Relaxed structures from a DFT study of Fe on Si's site in Si2CN4 (Aea2)

They can include metastable forms and reference structures, such as a clean host or a free molecule. Learned potentials proposed many of the starting structures, and made any amorphous part.

A periodic cell (12 C, 1 Fe, 48 N and 23 Si atoms, net moment 4 μB), relaxed in DD-RSH-CAM with forces of up to 0.16 eV/Å left:
84
Lattice="10.9346 0 0 5.4673 -6.963 -7.2743 5.4673 6.963 -7.2743" pbc="T T T"
C 16.387 0.017 -14.355
C 10.84 -0.216 -14.208
C 13.683 0.029 -11.964
N 13.502 1.216 -11.975
N 19.368 -1.168 -11.942
N 13.868 -1.141 -11.928
C 19.146 0.004 -11.938
N 18.915 1.171 -11.887
Si 7.692 -4.146 -9.741
Si 13.172 -4.123 -9.687
Si 10.435 -2.802 -9.71
Si 15.89 -2.822 -9.727
Si 16.939 2.796 -9.698
Si 11.46 2.85 -9.688
Si 8.704 4.142 -9.663
Si 14.232 4.178 -9.647
N 10.727 -1.151 -9.479
N 16.202 -1.182 -9.481
C 10.942 0.023 -9.513
C 16.406 -0.012 -9.509
N 11.154 1.196 -9.503
N 16.604 1.163 -9.494
N 17.121 -3.78 -9.092
N 8.934 -3.21 -8.951
N 11.667 -3.729 -8.933
N 14.402 -3.201 -8.915
N 7.497 3.17 -8.918
N 12.964 3.245 -8.94
N 15.712 3.708 -8.916
N 10.223 3.775 -8.927
Fe 5.829 -4.273 -7.298
Si 11.496 -4.14 -7.272
Si 8.815 -2.789 -7.306
Si 14.175 -2.753 -7.257
Si 7.684 2.774 -7.264
Si 13.123 2.843 -7.274
Si 10.39 4.164 -7.266
N 13.639 -1.158 -7.167
Si 15.911 4.016 -7.243
N 11.127 -5.773 -7.07
C 8.216 -0.036 -7.054
C 13.554 0.027 -7.132
N 8.126 1.143 -7.072
N 13.448 1.21 -7.064
N 10.702 5.809 -7.051
N 8.311 -1.232 -6.99
N 5.28 -6.002 -6.896
N 5.506 5.554 -6.914
N 7.591 -3.754 -6.469
N 12.979 -3.754 -6.503
N 10.267 -3.195 -6.503
N 6.171 3.015 -6.502
N 11.629 3.238 -6.517
N 14.378 3.74 -6.521
N 8.882 3.766 -6.523
N 15.636 -2.99 -6.438
Si 11.479 2.85 -4.851
Si 8.737 4.164 -4.864
Si 14.234 4.152 -4.866
Si 7.697 -4.109 -4.751
Si 13.141 -4.147 -4.837
Si 4.89 -2.756 -4.79
Si 10.425 -2.79 -4.828
Si 6.027 2.791 -4.812
C 10.947 0.029 -4.659
N 10.752 -1.149 -4.645
N 11.136 1.204 -4.638
C 5.465 0.015 -4.465
N 5.719 1.177 -4.461
N 5.216 -1.147 -4.403
N 11.635 -3.755 -4.083
N 6.169 -3.717 -4.085
N 7.526 3.233 -4.078
N 13.013 3.195 -4.136
N 4.8 3.769 -4.097
N 10.237 3.801 -4.127
N 3.411 -3.212 -4.041
N 8.92 -3.151 -4.047
N 2.873 -1.188 -2.16
C 2.738 -0.003 -2.206
C 8.252 0.027 -2.183
N 2.601 1.183 -2.202
N 8.022 1.193 -2.209
N 8.482 -1.143 -2.12

A periodic cell (12 C, 1 Fe, 48 N and 23 Si atoms, charge -1, net moment 5 μB), relaxed in DD-RSH-CAM with forces of up to 0.23 eV/Å left:
84
Lattice="10.9346 0 0 5.4673 -6.963 -7.2743 5.4673 6.963 -7.2743" pbc="T T T"
C 16.385 0.023 -14.357
C 10.843 -0.18 -14.196
N 19.377 -1.166 -11.947
N 13.864 -1.141 -11.902
C 13.664 0.036 -11.874
C 19.15 0.004 -11.942
N 18.91 1.169 -11.892
N 13.467 1.208 -11.795
Si 7.688 -4.142 -9.734
Si 13.161 -4.13 -9.685
Si 10.416 -2.81 -9.702
Si 15.893 -2.839 -9.714
Si 11.459 2.844 -9.705
Si 16.939 2.791 -9.698
Si 8.706 4.139 -9.666
Si 14.222 4.155 -9.672
N 10.739 -1.158 -9.512
N 16.21 -1.193 -9.476
C 10.936 0.018 -9.518
C 16.415 -0.022 -9.51
N 11.131 1.194 -9.482
N 16.617 1.152 -9.501
N 17.112 -3.807 -9.087
N 11.656 -3.738 -8.936
N 8.923 -3.213 -8.944
N 14.396 -3.212 -8.924
N 7.495 3.174 -8.916
N 12.956 3.241 -8.943
N 15.704 3.698 -8.929
N 10.221 3.765 -8.93
Si 11.487 -4.125 -7.268
Si 8.764 -2.848 -7.262
Si 14.17 -2.764 -7.264
Si 7.688 2.776 -7.256
Si 13.121 2.846 -7.281
Si 15.905 4.037 -7.261
Si 10.389 4.165 -7.273
Fe 5.913 -4.239 -7.241
N 13.629 -1.159 -7.181
N 11.116 -5.766 -7.068
N 8.429 -1.194 -7.081
C 8.273 -0.017 -7.085
C 13.542 0.025 -7.138
N 13.436 1.211 -7.061
N 10.72 5.81 -7.06
N 8.131 1.167 -7.047
N 5.472 5.585 -6.991
N 5.313 -5.969 -6.808
N 7.615 -3.779 -6.468
N 12.981 -3.766 -6.504
N 10.289 -3.164 -6.51
N 6.167 3.048 -6.503
N 11.628 3.241 -6.514
N 14.379 3.738 -6.522
N 8.881 3.788 -6.518
N 15.619 -2.984 -6.444
Si 14.232 4.149 -4.868
Si 8.733 4.185 -4.852
Si 7.686 -4.106 -4.827
Si 13.141 -4.145 -4.84
Si 4.896 -2.761 -4.801
Si 10.421 -2.796 -4.837
Si 6.029 2.796 -4.815
Si 11.476 2.847 -4.849
N 10.765 -1.154 -4.608
C 10.953 0.024 -4.644
N 11.139 1.2 -4.641
C 5.455 0.017 -4.476
N 5.717 1.178 -4.489
N 5.194 -1.14 -4.401
N 11.637 -3.755 -4.081
N 6.163 -3.714 -4.088
N 8.922 -3.167 -4.062
N 7.528 3.224 -4.079
N 13.006 3.206 -4.134
N 4.795 3.766 -4.1
N 10.238 3.797 -4.12
N 3.412 -3.216 -4.044
N 2.6 1.173 -2.257
N 2.868 -1.196 -2.15
C 2.733 -0.01 -2.224
C 8.249 0.014 -2.198
N 8.019 1.182 -2.216
N 8.476 -1.156 -2.142

A periodic cell (12 C, 1 Fe, 48 N and 23 Si atoms, charge -2, net moment 4 μB), relaxed in DD-RSH-CAM with forces of up to 0.12 eV/Å left:
84
Lattice="10.9346 0 0 5.4673 -6.963 -7.2743 5.4673 6.963 -7.2743" pbc="T T T"
C 16.395 0.033 -14.367
C 10.671 -0.219 -14.165
N 19.384 -1.167 -11.955
N 13.878 -1.124 -11.892
C 19.148 0.002 -11.942
C 13.653 0.051 -11.87
N 18.887 1.162 -11.874
N 13.433 1.218 -11.796
Si 7.696 -4.161 -9.744
Si 13.179 -4.119 -9.688
Si 15.925 -2.884 -9.697
Si 10.424 -2.809 -9.706
Si 16.942 2.773 -9.699
Si 11.468 2.857 -9.712
Si 8.705 4.126 -9.652
Si 14.236 4.158 -9.671
N 16.252 -1.22 -9.457
N 10.742 -1.149 -9.536
C 10.944 0.026 -9.532
C 16.428 -0.047 -9.501
N 16.601 1.136 -9.506
N 11.143 1.202 -9.49
N 17.12 -3.884 -9.149
N 8.939 -3.224 -8.953
N 11.671 -3.728 -8.938
N 14.4 -3.2 -8.925
N 7.501 3.143 -8.914
N 12.962 3.251 -8.936
N 15.714 3.688 -8.927
N 10.228 3.764 -8.918
Si 11.498 -4.109 -7.267
Si 8.761 -2.86 -7.267
Si 14.186 -2.738 -7.26
N 13.535 -1.153 -7.267
Si 13.124 2.851 -7.274
Si 15.926 4.046 -7.257
Si 10.39 4.174 -7.264
Fe 5.84 -4.336 -7.216
C 13.5 0.029 -7.176
Si 7.699 2.772 -7.25
N 11.123 -5.755 -7.077
N 8.473 -1.18 -7.132
C 8.309 -0.009 -7.092
N 13.441 1.217 -7.057
N 10.733 5.82 -7.072
N 8.169 1.177 -7.012
N 5.53 5.566 -6.946
N 15.874 -6.044 -6.791
N 7.637 -3.759 -6.465
N 12.991 -3.76 -6.505
N 10.307 -3.144 -6.516
N 6.175 3.028 -6.507
N 11.63 3.251 -6.513
N 14.389 3.742 -6.536
N 8.881 3.801 -6.517
N 15.604 -2.855 -6.425
Si 14.248 4.147 -4.881
Si 7.68 -4.08 -4.85
Si 13.151 -4.145 -4.843
Si 10.426 -2.797 -4.837
Si 4.884 -2.732 -4.799
Si 6.04 2.799 -4.819
Si 11.489 2.858 -4.839
Si 8.744 4.202 -4.849
N 11.137 1.204 -4.666
N 10.777 -1.152 -4.598
C 10.958 0.027 -4.65
N 5.744 1.18 -4.487
C 5.454 0.026 -4.421
N 5.17 -1.121 -4.288
N 13.037 3.193 -4.156
N 11.642 -3.763 -4.083
N 6.163 -3.688 -4.086
N 8.931 -3.164 -4.055
N 7.534 3.24 -4.081
N 4.806 3.765 -4.101
N 10.245 3.808 -4.125
N 3.412 -3.229 -4.024
N 2.692 1.156 -2.315
C 2.764 -0.027 -2.236
C 8.258 0.018 -2.195
N 8.008 1.181 -2.235
N 2.842 -1.217 -2.121
N 8.498 -1.151 -2.126

A periodic cell (12 C, 1 Fe, 48 N and 23 Si atoms, charge -3, net moment 3 μB), relaxed in DD-RSH-CAM with forces of up to 0.17 eV/Å left:
84
Lattice="10.9346 0 0 5.4673 -6.963 -7.2743 5.4673 6.963 -7.2743" pbc="T T T"
C 16.389 0.025 -14.344
C 10.83 -0.15 -14.172
N 13.841 -1.149 -11.882
N 19.402 -1.135 -11.947
C 13.627 0.026 -11.868
C 19.159 0.031 -11.945
N 18.902 1.193 -11.893
N 13.415 1.197 -11.8
Si 7.735 -4.231 -9.809
N 16.427 -1.184 -9.848
Si 13.151 -4.132 -9.681
Si 10.396 -2.819 -9.695
C 16.513 -0.019 -9.673
Si 11.46 2.844 -9.677
Si 16.928 2.769 -9.677
Si 14.222 4.143 -9.662
Si 16.002 -2.876 -9.599
Si 8.695 4.119 -9.611
N 10.725 -1.16 -9.505
C 10.933 0.013 -9.498
N 17.103 -4.149 -9.358
N 11.139 1.188 -9.449
N 16.591 1.162 -9.395
N 8.901 -3.229 -8.958
N 11.632 -3.749 -8.932
N 14.366 -3.219 -8.927
N 7.484 3.157 -8.885
N 12.955 3.238 -8.913
N 10.22 3.749 -8.886
N 15.718 3.733 -8.928
Fe 5.793 -4.059 -7.408
Si 11.473 -4.11 -7.256
Si 8.721 -2.864 -7.269
Si 14.172 -2.728 -7.273
N 13.546 -1.127 -7.282
Si 15.931 4.101 -7.256
C 13.518 0.053 -7.167
Si 7.671 2.774 -7.226
Si 13.125 2.87 -7.243
Si 10.381 4.156 -7.228
N 8.476 -1.174 -7.141
C 8.294 -0.006 -7.087
N 10.72 5.813 -7.056
N 11.129 -5.765 -7.049
N 8.141 1.177 -6.992
N 13.47 1.239 -7.024
N 5.555 5.594 -6.892
N 5.241 -5.955 -6.847
N 7.596 -3.74 -6.454
N 12.959 -3.731 -6.497
N 10.268 -3.159 -6.511
N 6.149 3.045 -6.496
N 11.625 3.245 -6.483
N 8.867 3.791 -6.494
N 14.388 3.794 -6.545
N 15.528 -2.868 -6.348
Si 7.638 -4.106 -4.853
Si 14.252 4.178 -4.893
Si 13.133 -4.114 -4.834
Si 10.39 -2.813 -4.829
Si 6.016 2.8 -4.817
Si 11.478 2.851 -4.787
Si 8.743 4.172 -4.813
Si 4.863 -2.747 -4.749
C 10.953 0.004 -4.663
N 11.178 1.168 -4.714
N 10.73 -1.171 -4.585
N 5.697 1.178 -4.496
C 5.44 0.019 -4.407
N 5.19 -1.134 -4.254
N 13.066 3.194 -4.198
N 11.619 -3.766 -4.073
N 6.14 -3.708 -4.05
N 7.505 3.216 -4.071
N 4.796 3.778 -4.095
N 10.218 3.765 -4.089
N 3.387 -3.218 -3.981
N 8.902 -3.198 -4.044
N 2.9 1.136 -2.421
C 2.873 -0.04 -2.257
C 8.213 0 -2.196
N 7.958 1.161 -2.228
N 2.868 -1.222 -2.063
N 8.451 -1.169 -2.133

A periodic cell (12 C, 1 Fe, 48 N and 23 Si atoms, charge -4, net moment 2 μB), relaxed in DD-RSH-CAM with forces of up to 0.15 eV/Å left:
84
Lattice="10.9346 0 0 5.4673 -6.963 -7.2743 5.4673 6.963 -7.2743" pbc="T T T"
C 11.093 -0.155 -14.343
C 16.387 0 -14.322
N 13.603 -1.104 -11.98
C 13.529 0.09 -11.976
N 19.402 -1.171 -11.89
C 19.162 -0.009 -11.9
N 18.912 1.159 -11.86
N 13.446 1.275 -11.923
N 15.628 -2.962 -11.427
N 16.804 -4.353 -9.853
Si 13.142 -4.134 -9.679
Si 15.886 -2.878 -9.662
Si 10.432 -2.827 -9.69
Si 11.478 2.841 -9.651
Si 16.924 2.807 -9.652
Si 7.626 -4.235 -9.632
N 16.024 -1.101 -9.634
Si 8.736 4.123 -9.616
Si 14.209 4.13 -9.617
N 10.889 -1.186 -9.546
C 11.015 -0.004 -9.528
C 16.303 0.038 -9.526
N 11.147 1.182 -9.479
N 16.577 1.207 -9.363
N 11.636 -3.788 -8.913
N 8.955 -3.162 -8.938
N 14.317 -3.203 -8.91
N 7.495 3.175 -8.897
N 12.961 3.206 -8.852
N 15.718 3.77 -8.891
N 10.237 3.721 -8.85
Fe 6.074 -4.034 -7.707
Si 8.784 -2.783 -7.274
N 6.01 -6.034 -7.239
Si 11.471 -4.14 -7.234
Si 14.202 -2.825 -7.232
N 8.686 -1.066 -7.189
Si 7.664 2.821 -7.233
Si 13.064 2.819 -7.153
Si 10.412 4.11 -7.166
Si 15.869 4.121 -7.213
N 13.662 -1.198 -7.104
C 13.543 -0.016 -7.072
C 8.368 0.068 -7.095
N 11.106 -5.784 -7.012
N 8.075 1.22 -6.962
N 13.409 1.168 -7.013
N 10.737 5.788 -7.049
N 5.201 5.677 -6.824
N 12.964 -3.792 -6.472
N 10.294 -3.169 -6.474
N 6.15 3.114 -6.493
N 14.371 3.702 -6.485
N 8.842 3.831 -6.508
N 7.578 -3.473 -6.403
N 15.603 -3.118 -6.417
N 11.611 3.222 -6.363
Si 7.653 -4.014 -4.862
Si 13.142 -4.15 -4.804
Si 4.894 -2.823 -4.824
Si 10.409 -2.808 -4.794
N 11.004 1.174 -4.789
Si 6.024 2.796 -4.821
Si 14.25 4.125 -4.835
Si 8.67 4.254 -4.849
C 10.882 0.007 -4.66
N 5.72 1.159 -4.56
N 5.175 -1.158 -4.466
N 10.753 -1.185 -4.524
C 5.443 -0.003 -4.539
Si 11.429 2.843 -4.463
N 7.51 3.215 -4.072
N 13.088 3.205 -4.082
N 4.827 3.765 -4.084
N 11.635 -3.771 -4.047
N 6.167 -3.691 -4.021
N 3.423 -3.243 -3.994
N 8.924 -3.2 -3.995
N 2.876 1.127 -2.448
C 2.884 -0.041 -2.276
C 8.19 -0.008 -2.192
N 7.982 1.163 -2.225
N 2.915 -1.231 -2.076
N 8.371 -1.186 -2.126

A periodic cell (12 C, 1 Fe, 48 N and 23 Si atoms, charge -4, net moment 4 μB), relaxed in DD-RSH-CAM:
84
Lattice="10.9346 0 0 5.4673 -6.963 -7.2743 5.4673 6.963 -7.2743" pbc="T T T"
C 10.825 -0.12 -14.359
C 16.419 0.02 -14.325
N 13.611 -1.119 -11.971
N 19.437 -1.133 -11.937
C 19.229 0.036 -11.924
C 13.516 0.067 -11.916
N 19.025 1.211 -11.867
N 13.404 1.249 -11.815
Si 13.185 -4.145 -9.671
Si 15.989 -3.047 -9.716
Si 10.412 -2.822 -9.664
Si 16.955 2.72 -9.663
Si 11.46 2.868 -9.652
Si 7.41 -4.123 -9.637
Si 14.24 4.123 -9.625
Si 8.71 4.185 -9.609
N 10.81 -1.155 -9.503
N 16.151 -1.248 -9.494
C 16.427 -0.101 -9.481
C 10.969 0.024 -9.496
N 11.13 1.209 -9.457
N 16.704 1.082 -9.425
N 11.682 -3.744 -8.909
N 14.42 -3.271 -8.895
N 8.943 -3.186 -8.914
N 7.504 3.17 -8.9
N 12.957 3.243 -8.879
N 15.72 3.655 -8.894
N 10.226 3.775 -8.867
Fe 5.996 -4.074 -7.497
Si 8.79 -2.829 -7.259
Si 14.21 -2.756 -7.258
N 13.588 -1.155 -7.257
N 16.255 -5.917 -7.157
Si 11.515 -4.12 -7.236
C 13.547 0.031 -7.163
Si 7.681 2.804 -7.238
Si 13.092 2.86 -7.188
Si 10.412 4.139 -7.182
Si 15.907 4.081 -7.234
N 8.599 -1.127 -7.054
C 8.336 0.026 -7.052
N 13.497 1.218 -7.052
N 11.195 -5.773 -7.02
N 8.087 1.194 -7.007
N 10.716 5.819 -7.045
N 5.435 5.629 -6.95
N 13.002 -3.739 -6.469
N 10.311 -3.187 -6.476
N 6.171 3.091 -6.479
N 8.851 3.82 -6.519
N 14.39 3.753 -6.493
N 7.622 -3.638 -6.41
N 15.625 -2.898 -6.409
N 11.632 3.246 -6.423
N 11.036 1.09 -5.1
Si 8.697 4.246 -4.857
Si 13.171 -4.119 -4.806
Si 7.66 -4.049 -4.822
Si 10.433 -2.831 -4.798
Si 4.899 -2.737 -4.783
C 10.92 -0.052 -4.821
Si 6.034 2.831 -4.798
Si 14.248 4.15 -4.828
Si 11.412 2.768 -4.581
N 10.812 -1.222 -4.525
N 5.68 1.206 -4.521
C 5.454 0.04 -4.445
N 5.234 -1.121 -4.312
N 10.199 4.016 -4.205
N 11.643 -3.822 -4.054
N 7.537 3.218 -4.062
N 13.055 3.248 -4.097
N 4.833 3.805 -4.074
N 6.157 -3.679 -4.031
N 3.414 -3.169 -3.995
N 8.934 -3.198 -4.006
N 11.24 2.377 -2.838
C 8.241 -0.017 -2.183
N 7.941 1.133 -2.245
N 2.703 1.213 -2.177
N 2.865 -1.173 -2.072
N 8.507 -1.179 -2.09
C 2.771 0.034 -2.142

A periodic cell (12 C, 1 Fe, 48 N and 23 Si atoms, charge +1, net moment 1 μB), relaxed in DD-RSH-CAM with forces of up to 0.25 eV/Å left:
84
Lattice="10.9346 0 0 5.4673 -6.963 -7.2743 5.4673 6.963 -7.2743" pbc="T T T"
C 16.399 0.024 -14.354
C 10.773 -0.241 -14.115
N 19.335 -1.182 -11.978
C 19.139 -0.005 -11.951
N 13.858 -1.134 -11.869
C 13.659 0.048 -11.875
N 18.946 1.169 -11.896
N 13.448 1.218 -11.838
Si 7.774 -4.168 -9.778
Si 13.163 -4.147 -9.708
Si 10.439 -2.793 -9.709
Si 15.848 -2.766 -9.75
Si 11.466 2.836 -9.696
Si 16.965 2.787 -9.714
Si 8.717 4.126 -9.658
Si 14.227 4.157 -9.673
N 10.76 -1.154 -9.517
C 10.943 0.023 -9.513
C 16.469 -0.032 -9.452
N 16.651 1.134 -9.513
N 11.124 1.201 -9.471
N 16.289 -1.213 -9.335
N 17.14 -3.755 -9.118
N 8.936 -3.221 -8.952
N 11.672 -3.738 -8.944
N 14.397 -3.204 -8.947
N 7.504 3.171 -8.916
N 12.961 3.245 -8.943
N 15.717 3.674 -8.932
N 10.235 3.781 -8.931
Si 11.493 -4.139 -7.277
Si 8.801 -2.823 -7.262
Si 14.101 -2.74 -7.316
Si 7.716 2.774 -7.257
Si 13.082 2.839 -7.288
Si 15.863 3.894 -7.265
Si 10.387 4.183 -7.27
Fe 5.991 -4.283 -7.239
N 13.681 -1.145 -7.194
N 11.139 -5.767 -7.066
N 8.514 -1.163 -7.14
C 8.319 0.003 -7.097
C 13.543 0.036 -7.145
N 13.399 1.208 -7.061
N 10.725 5.815 -7.055
N 8.133 1.18 -7.016
N 5.332 -6.019 -6.758
N 5.257 5.531 -6.849
N 13.011 -3.783 -6.516
N 7.641 -3.697 -6.451
N 10.326 -3.15 -6.517
N 6.19 3.072 -6.499
N 11.61 3.237 -6.518
N 14.362 3.692 -6.524
N 8.876 3.812 -6.525
N 15.573 -3.021 -6.423
Si 11.476 2.844 -4.859
Si 14.229 4.144 -4.874
Si 8.731 4.202 -4.863
Si 13.15 -4.153 -4.84
Si 7.708 -4.08 -4.834
Si 10.436 -2.786 -4.842
Si 6.036 2.815 -4.808
Si 4.917 -2.756 -4.729
N 5.241 -1.132 -4.563
N 10.79 -1.146 -4.603
C 10.948 0.035 -4.622
N 11.107 1.219 -4.59
C 5.47 0.037 -4.55
N 5.691 1.2 -4.491
N 13.022 3.175 -4.152
N 11.653 -3.758 -4.088
N 6.174 -3.716 -4.081
N 8.944 -3.162 -4.053
N 7.537 3.225 -4.091
N 4.796 3.779 -4.105
N 10.247 3.821 -4.124
N 3.421 -3.218 -4.042
N 2.879 -1.195 -2.168
C 2.692 -0.023 -2.212
C 8.275 0.01 -2.182
N 2.482 1.155 -2.203
N 8.046 1.179 -2.208
N 8.522 -1.156 -2.102

A periodic cell (12 C, 1 Fe, 48 N and 23 Si atoms, charge +1, net moment 5 μB), relaxed in DD-RSH-CAM with forces of up to 0.12 eV/Å left:
84
Lattice="10.9346 0 0 5.4673 -6.963 -7.2743 5.4673 6.963 -7.2743" pbc="T T T"
C 16.4 0.018 -14.35
C 10.783 -0.178 -14.196
N 19.337 -1.176 -11.945
N 13.874 -1.139 -11.862
C 13.674 0.039 -11.877
C 19.142 -0.001 -11.936
N 18.936 1.172 -11.883
N 13.477 1.213 -11.843
Si 7.782 -4.172 -9.785
Si 15.832 -2.755 -9.756
Si 13.152 -4.153 -9.708
Si 10.434 -2.795 -9.708
Si 11.468 2.831 -9.684
Si 16.95 2.799 -9.699
Si 8.715 4.124 -9.655
Si 14.226 4.158 -9.667
N 10.749 -1.158 -9.496
C 10.939 0.019 -9.501
N 16.648 1.135 -9.508
N 11.128 1.195 -9.464
C 16.471 -0.03 -9.449
N 16.295 -1.215 -9.336
N 17.148 -3.729 -9.08
N 11.664 -3.735 -8.936
N 8.928 -3.222 -8.944
N 14.396 -3.214 -8.942
N 7.499 3.175 -8.915
N 12.966 3.232 -8.936
N 15.709 3.686 -8.926
N 10.233 3.777 -8.93
Si 11.488 -4.145 -7.272
Si 8.795 -2.82 -7.258
Si 14.106 -2.752 -7.308
Si 7.692 2.782 -7.251
Si 13.11 2.847 -7.276
Si 15.891 4.011 -7.26
Si 10.39 4.174 -7.267
Fe 6.025 -4.332 -7.238
N 13.756 -1.144 -7.161
N 11.134 -5.771 -7.061
N 8.469 -1.176 -7.113
C 8.291 -0.002 -7.088
C 13.587 0.037 -7.125
N 13.415 1.203 -7.052
N 10.727 5.809 -7.05
N 8.117 1.175 -7.026
N 5.363 5.598 -6.95
N 5.293 -5.952 -6.852
N 13 -3.77 -6.506
N 7.617 -3.725 -6.455
N 10.306 -3.168 -6.508
N 6.17 3.063 -6.505
N 11.619 3.234 -6.517
N 14.377 3.716 -6.524
N 8.88 3.798 -6.522
N 15.593 -3.089 -6.43
Si 11.475 2.839 -4.86
Si 8.721 4.191 -4.863
Si 14.234 4.155 -4.881
Si 13.144 -4.156 -4.83
Si 7.713 -4.097 -4.811
Si 10.436 -2.788 -4.834
Si 6.024 2.81 -4.824
Si 4.92 -2.773 -4.728
N 5.246 -1.149 -4.614
N 10.793 -1.148 -4.619
C 5.473 0.023 -4.579
C 10.949 0.033 -4.626
N 11.108 1.216 -4.584
N 5.693 1.183 -4.505
N 11.649 -3.756 -4.079
N 6.176 -3.73 -4.076
N 8.937 -3.155 -4.056
N 7.523 3.223 -4.089
N 13.017 3.185 -4.147
N 4.788 3.765 -4.096
N 10.243 3.811 -4.121
N 3.422 -3.214 -4.042
N 2.891 -1.186 -2.182
C 2.68 -0.021 -2.203
C 8.254 0.009 -2.192
N 2.451 1.158 -2.174
N 8.027 1.179 -2.217
N 8.483 -1.159 -2.127

A periodic cell (12 C, 48 N and 24 Si atoms), relaxed in HSE06 with forces of up to 0.41 eV/Å left:
84
Lattice="10.9346 0 0 5.4673 -6.963 -7.2743 5.4673 6.963 -7.2743" pbc="T T T"
C 10.953 -0.02 -14.331
C 16.403 -0.01 -14.314
N 13.824 -1.195 -11.878
N 19.309 -1.181 -11.886
C 13.67 -0.006 -11.889
C 19.14 0.005 -11.898
N 13.517 1.183 -11.85
N 18.972 1.192 -11.86
Si 7.674 -4.154 -9.7
Si 13.135 -4.155 -9.7
Si 10.406 -2.822 -9.693
Si 15.87 -2.835 -9.695
Si 11.465 2.812 -9.698
Si 16.938 2.799 -9.703
Si 8.731 4.138 -9.694
Si 14.205 4.138 -9.693
C 10.931 -0.005 -9.463
C 16.41 -0.02 -9.471
N 11.093 1.182 -9.452
N 16.591 1.164 -9.459
N 10.769 -1.193 -9.424
N 16.231 -1.205 -9.433
N 11.625 -3.791 -8.941
N 17.094 -3.798 -8.946
N 8.892 -3.191 -8.943
N 14.357 -3.199 -8.943
N 7.512 3.17 -8.947
N 12.978 3.178 -8.948
N 15.713 3.75 -8.948
N 10.245 3.775 -8.945
Si 5.999 -4.165 -7.27
Si 11.47 -4.158 -7.267
Si 8.731 -2.832 -7.268
Si 14.205 -2.817 -7.273
Si 7.668 2.799 -7.272
Si 13.135 2.82 -7.272
Si 10.394 4.138 -7.269
Si 15.881 4.12 -7.276
N 5.609 -5.79 -7.01
N 11.135 -5.792 -7.008
N 8.36 -1.204 -7.008
N 13.853 -1.182 -7.026
C 8.199 -0.017 -7.04
C 13.675 0.003 -7.049
N 8.039 1.171 -7.021
N 13.496 1.189 -7.022
N 5.346 5.749 -7.041
N 10.735 5.771 -7.02
N 7.516 -3.805 -6.521
N 12.98 -3.773 -6.524
N 10.244 -3.2 -6.521
N 15.716 -3.195 -6.526
N 6.154 3.15 -6.516
N 11.623 3.187 -6.521
N 8.885 3.763 -6.519
N 14.363 3.777 -6.524
Si 13.139 -4.144 -4.851
Si 4.94 -2.825 -4.853
Si 7.676 -4.153 -4.843
Si 10.408 -2.819 -4.849
Si 5.993 2.807 -4.838
Si 11.467 2.819 -4.848
Si 8.727 4.137 -4.847
Si 14.202 4.149 -4.85
N 5.317 -1.193 -4.627
N 10.775 -1.186 -4.621
C 5.467 -0.004 -4.612
C 10.939 0.001 -4.629
N 11.105 1.189 -4.589
N 5.618 1.184 -4.547
N 6.161 -3.784 -4.096
N 11.629 -3.779 -4.098
N 3.425 -3.183 -4.097
N 8.892 -3.176 -4.097
N 7.507 3.175 -4.097
N 12.98 3.188 -4.097
N 4.778 3.785 -4.096
N 10.241 3.775 -4.096
N 2.892 -1.197 -2.166
C 2.735 -0.009 -2.197
C 8.211 -0.009 -2.188
N 2.577 1.179 -2.179
N 8.023 1.174 -2.191
N 8.403 -1.193 -2.134

A periodic cell (12 C, 1 Fe, 48 N and 23 Si atoms, charge +2, net moment 2 μB), relaxed in HSE06:
84
Lattice="10.9346 0 0 5.4673 -6.963 -7.2743 5.4673 6.963 -7.2743" pbc="T T T"
C 16.386 0.016 -14.325
C 10.849 -0.184 -14.197
C 13.687 0.03 -11.956
N 13.541 1.225 -11.986
N 13.824 -1.156 -11.897
N 19.279 -1.194 -11.935
C 19.131 -0.003 -11.925
N 18.987 1.185 -11.873
Si 7.744 -4.169 -9.769
Si 15.838 -2.772 -9.754
Si 13.151 -4.149 -9.708
Si 10.439 -2.783 -9.724
Si 11.456 2.845 -9.704
Si 16.962 2.798 -9.726
Si 8.725 4.142 -9.694
Si 14.217 4.167 -9.672
C 10.92 0.029 -9.476
N 16.647 1.15 -9.463
N 11.098 1.213 -9.472
N 10.738 -1.157 -9.426
N 16.294 -1.217 -9.353
C 16.478 -0.027 -9.437
N 17.133 -3.729 -9.061
N 11.645 -3.754 -8.962
N 8.915 -3.197 -8.969
N 14.388 -3.202 -8.954
N 12.971 3.21 -8.964
N 15.723 3.708 -8.95
N 10.241 3.81 -8.956
N 7.516 3.167 -8.948
Si 11.493 -4.152 -7.292
Si 8.819 -2.775 -7.311
Si 14.17 -2.783 -7.287
Si 7.7 2.799 -7.285
Si 13.091 2.811 -7.299
Si 15.856 3.947 -7.279
Si 10.397 4.173 -7.283
Fe 5.946 -4.185 -7.239
N 13.698 -1.185 -7.114
C 13.583 0.005 -7.099
N 11.087 -5.761 -7.041
N 8.314 -1.217 -7.002
C 8.196 -0.018 -7.04
N 8.085 1.167 -7.036
N 13.45 1.192 -7.047
N 10.739 5.796 -7.008
N 5.498 -5.955 -6.909
N 5.245 5.589 -6.859
N 12.999 -3.796 -6.536
N 7.603 -3.738 -6.489
N 10.28 -3.172 -6.529
N 15.667 -3.037 -6.478
N 6.179 3.093 -6.519
N 11.604 3.196 -6.537
N 14.352 3.718 -6.538
N 8.878 3.797 -6.541
Si 13.154 -4.151 -4.861
Si 11.472 2.828 -4.868
Si 8.73 4.165 -4.874
Si 14.214 4.15 -4.875
Si 7.702 -4.103 -4.772
Si 4.92 -2.762 -4.803
Si 10.432 -2.793 -4.845
Si 6.016 2.813 -4.819
N 10.801 -1.165 -4.621
C 10.94 0.026 -4.616
N 11.074 1.217 -4.555
N 5.299 -1.159 -4.469
C 5.465 0.025 -4.518
N 5.629 1.211 -4.505
N 6.163 -3.754 -4.11
N 11.634 -3.787 -4.113
N 3.413 -3.175 -4.084
N 8.918 -3.133 -4.074
N 7.532 3.2 -4.103
N 13.017 3.15 -4.149
N 4.799 3.817 -4.121
N 10.256 3.829 -4.137
C 2.666 -0.012 -2.163
C 8.256 0.01 -2.154
N 8.047 1.189 -2.172
N 2.855 -1.189 -2.149
N 8.485 -1.165 -2.073
N 2.457 1.176 -2.102
